Calculated properties

When orthorhombic TiSi₂O₆ (C222, No. 21) (at a pressure of 3 GPa) is calculated with DFT-PBEsol, the cell volume per atom is 15.3 Å³ per atom.
We ran PET-OMat-S (machine-learned potential) on rhombohedral RuFe₃C₄ (R3, No. 146) and found that its shear modulus (VRH average) is 116.0 GPa, its Hill Young's modulus EH is 291.6 GPa, its elastic stiffness constant C11 is 388.4 GPa, its elastic stiffness constant C12 is 117.1 GPa, its elastic stiffness constant C13 is 77.88 GPa and its elastic stiffness constant C33 is 481.7 GPa.
We ran DFT (LDA) on a free-standing 2D crystal of ordered SnS₁.₂₅Te₀.₅Se₀.₂₅ (biaxial strain ε∥ = +1%) and found that its density of states N(E) averaged over approximately EF ± 0.2 eV is 0.169 states/eV per atom, its ΔE vs. the undeformed cell is 1.936 meV atom⁻¹ and its avg. in-plane σ2D (tension > 0) is 0.795 N/m.
We ran DFT-PBEsol on CsCl-type TiFe and found that its bulk modulus B0 is 211 GPa.
When rhombohedral Na₂Hf₃Cl₈ (R3m, No. 160) ((112̄0) plane strained biaxially by +3%) is calculated with DFT-PBEsol (remark: doubtful: the gap is so narrow that the bands may be inverted), the hole effective mass (harmonic mean over directions) is 1.607 m_0.
We ran revPBE on tetragonal PbSrHf₂O₆ (I4̄2m, No. 121) (remark: doubtful) and found that its electron band mass is 0.47 m_0.
We ran r2SCAN+D3(BJ) on orthorhombic ordered InSe₀.₅S₀.₅ (Amm2, No. 38) and found that its crystallographic density Dx is 5.043 g/cc and its average nearest-neighbor distance ⟨dNN⟩ is 2.583 Å.
We ran DFT (LDA) on rhombohedral Mo₂RhNiAl₄ (R3̄m, No. 166) (at a pressure of 4 GPa) and found that its density of states N(E) averaged over approximately EF ± 0.2 eV is 1.048 states/eV per atom.
We ran DFT-PBE on tetragonal Nb₄CrGe (P4/mcc, No. 124) and found that its length of lattice vector a is 6.298 Å and its c is 5.194 Å.
When a free-standing 2D crystal of lead chloride (PbCl₂) (biaxial strain ε∥ = +4.5%) is calculated with DFT-PBE, the ΔE vs. the undeformed cell is 14.93 meV atom⁻¹ and the avg. in-plane σ2D (tension > 0) is 0.883 N/m.
We ran DFT-PBEsol on tetragonal HfGeSi₄N₈ (I4̄, No. 82) (uniaxial ε_[001] = +1.5%, ε⊥ = 0) (remark: doubtful) and found that its hole effective mass (harmonic mean over directions) is 2.411 m_0.
We ran GW (G₀W₀@PBE) on ZnTe (F-43m) and found that its calculated Eg (direct) is 1.944 eV. In the lab, it shows a band gap of 2.28 eV (cubic, 300 K, direct).
When trigonal ZrPCl (P3m1, No. 156) ((0001) plane strained biaxially by +2.4%) is calculated with PBE+D3(BJ), the length of lattice vector a is 3.744 Å, the c is 5.834 Å, the crystallographic density Dx is 3.697 g/cc, the average nearest-neighbor distance ⟨dNN⟩ is 2.589 Å, the minimum first-shell distance around Cl is 2.733 Å and the distance from Cl to its farthest first-shell neighbor is 2.733 Å.
We ran DFT (LDA) on L10 NiPt (P4/mmm) and found that its net spin moment is 0.29 μB per atom. When Ni0.5Pt0.5 (alloy, Fm-3m) is measured, the saturation moment per atom is 0.22 μB (average moment per atom).
We ran PBE+D3(BJ) on hexagonal hafnium disulfide (HfS₂) (P6₃mc, No. 186) and found that its cell volume per atom is 22.0 Å³ per atom.
We ran DFT-PBEsol on cubic TaCd₃ (Pm3̄m, No. 221) ((001) plane strained biaxially by +1%) and found that its density of states N(E) averaged over approximately EF ± 0.2 eV is 0.356 states/eV per atom, its mean carrier speed at the Fermi energy is 5.389 10⁵ m/s, its ΔE vs. the undeformed cell is 1.704 meV atom⁻¹ and its avg. in-plane stress (+ = tension) is 1.503 GPa.